First-principles data

LDA gives HgZnSeTe (R3m, No. 160) (remark: doubtful: it includes the strain energy of another functional's geometry) an enthalpy of formation of -0.29 eV atom⁻¹.

HSE06 predicts that wurtzite BN (+2.4% uniaxial strain parallel to [11-20]) has a theoretical minimum direct band gap of 9.604 eV. In experiments on BN (hexagonal (layered), P63/mmc), the smallest direct gap is 6.42 eV (film, 300 K, photocurrent excitation spectroscopy).

SevenNet-l3i5 (machine-learned potential) gives Nb8Ta3W (C2/m) a bulk modulus of 192 GPa.

LDA gives NaGaGeSe2S2 (C2, No. 5) a cell volume per atom of 24.3 Å3/atom.

PET-OMAD-S+D3(BJ) (machine-learned potential) predicts that CdHgZn2Te4 (P3m1, No. 156) has a Voigt–Reuss–Hill shear modulus of 15.73 GPa, a VRH Young's modulus of 42.60 GPa, an elastic stiffness constant C11 of 67.19 GPa, an elastic stiffness constant C12 of 39.44 GPa, an elastic stiffness constant C13 of 34.02 GPa and an elastic stiffness constant C33 of 89.79 GPa.

PET-OMAD-S (machine-learned potential) predicts that Zn3STe2 (Cmc21, No. 36) has a Voigt–Reuss–Hill shear modulus of 26.03 GPa, a VRH Young's modulus of 67.57 GPa, a Poisson's ratio (Hill) of 0.298, a speed of sound (longitudinal, polycrystalline) of 4.088 km/s, a speed of sound (shear waves, polycrystal) of 2.192 km/s and a Debye temperature from elastic wave velocities of 250.3 K.

r2SCAN predicts that V2SiSb3 (P-4m2, No. 115) (using the Ti2SiSb3 cell parameters) has a phonon-limited basal-plane resistivity at 300 K of 72.45 μΩ-cm, a phonon-limited resistivity along the c axis at 300 K of 135.2 μΩ-cm, a λep of 0.396 and an electronic mean free path at T = 300 K of 3.382 nm.

r2SCAN predicts that CaAl2O4 (P21/m) (+1.6% biaxial strain in the (001) plane, other dimensions held) has a minimum optical phonon frequency ω_min at the Γ point (imaginary modes negative) of 141.8 cm^-1.

PBEsol gives HfAu (P4/nmm, No. 129) (remark: without LO-TO splitting) an ω_max(Γ) of 163 cm^-1.

rVV10 gives CdI2-type CaI2 (P-3m1, No. 164) a highest Γ-point phonon frequency of the simulation cell of 201.7 cm^-1.

SOGGA gives Ca2HgP2 (I4/mmm) a minimum optical phonon frequency ω_min at the Γ point (imaginary modes negative) of 53.18 cm^-1.

optB88-vdW predicts that cubic BP (-2.4% [001] uniaxial strain, lateral dimensions fixed) has a minimum optical phonon frequency ω_min at the Γ point (imaginary modes negative) of 823.9 cm^-1.